At the PBE level, CuBC in P-6m2 shows a D(E) averaged from about 0.2 eV below to about 0.2 eV above E_F of 0.130 states/eV per atom.
According to PBE+D3, B2NSb in Cmm2 has a D(E) averaged from about 0.2 eV below to about 0.2 eV above E_F of 0.235 states/eV per atom and a ⟨v_F⟩ of 6.533 10⁵ m/s.
At the PBE level, HgBa2B2O6 in R-3m (P = 12 GPa) shows a calculated minimum direct band gap of 1.986 eV.
At the LDA level, SnSi7C4 in P3m1 (remark: doubtful: it includes the strain energy of another functional's geometry) shows a ΔH_f of 0.12 eV/atom.
At the PBE+D3(BJ) level, TaSbCl in P3m1 (P = 8 GPa) shows a unit cell dimension a of 3.077 Å, a c of 7.049 Å, a volumetric mass density of 9.717 g cm⁻³, a mean nearest-neighbour (NN) spacing of 2.637 Å, a shortest Sb nearest-neighbour distance of 2.926 Å and a maximum first-shell bond length around antimony of 3.077 Å.
At the PET-OMAD-S (machine-learned potential) level, ordered GaP0.25As0.75 in Fmm2 shows an average volume per atom of 22.0 Å³/atom.
At the LDA level, In7GaP6As2 in Pm shows a ΔH_f of -0.22 eV/atom.
At the optB88-vdW level, NaCsSeO4 in P-3m1 (remark: doubtful: it includes the strain energy of another functional's geometry) shows a ΔH_f of -1.47 eV/atom.
At the PBE+rVV10L level, PbGeTi2O6 in I4mm (-2% equibiaxial strain in (001)) shows a calculated band-gap energy of 1.70 eV.
Measurements on Te (P3221) find a highest zone-centre phonon of 144 cm⁻¹ (crystalline tellurium (helical chains), Raman spectroscopy). At the PBE+D3(BJ) level, trigonal tellurium in P3221 (remark: without LO-TO splitting) shows a top zone-centre optical mode of 127 cm⁻¹.
At the r2SCAN level, Zr2CN in R-3m shows a D(E) averaged from about 0.2 eV below to about 0.2 eV above E_F of 0.236 states/eV per atom and a ⟨v_F⟩ of 8.647 10⁵ m/s.
According to PBE, ordered In0.8Al0.2P in Imm2 (P = 8 GPa) has a maximum first-shell bond length around phosphorus of 2.502 Å and a (V − V_0)/V_0 of -9.414 %.
According to rev-vdW-DF2, PtZrSe4 in P2/m (P = 1 GPa) has an average volume per atom of 22.4 Å³/atom.
At the HSE03 level, a two-dimensional structure of Zr2MoHfTe8 (remark: doubtful: this k-mesh is coarse for a metal) shows a workfunction of 4.88 eV.
According to HSE06, a sheet of SnSSe has a CBM depth below vacuum of 5.03 eV.
According to PW91, PbHfSr2O6 in P4/mmm has a calculated minimum direct band gap of 0.964 eV.
At the r2SCAN+rVV10 level, Fe2W in P63/mmc (remark: doubtful: the average over energy may be far from the value at the Fermi level itself, and can even change the other way) shows a spin polarization near the Fermi level of -6.74 %.
According to PET-OMAD-S (machine-learned potential), Ba2BiTaO6 in I4/m (+2.4% uniaxial strain along [001]) has a lowest optical phonon frequency at Γ (imaginary shown as negative) of 35.99 cm⁻¹.
At the PBEsol level, ordered Ta0.5Nb0.5Co2 in P-6m2 (-1% equibiaxial strain in (0001)) (remark: doubtful) shows an energy relative to the unstrained structure of 3.584 meV per atom.
According to LDA, SnAg2Br6 in Fm-3m has a ΔH_f of -0.48 eV/atom.
According to PBE, AgLiSe in F-43m has a calculated minimum direct band gap of 0.256 eV.
According to PBEsol, V3NbSi4 in Pmmm has a ΔH_f of -0.38 eV/atom.
In the lab, CdCr2Se4 (Fd-3m) shows a saturation moment per atom of 0.854 μB (spinel). According to WC, spinel cadmium selenochromite has a net magnetic moment μ of 0.86 μB per atom.
According to LDA, CdGe2SiTe5 in P3m1 (-2.4% biaxial strain in the (0001) plane, other dimensions held) (remark: doubtful) has an energy relative to the unstrained structure of 12.03 meV per atom.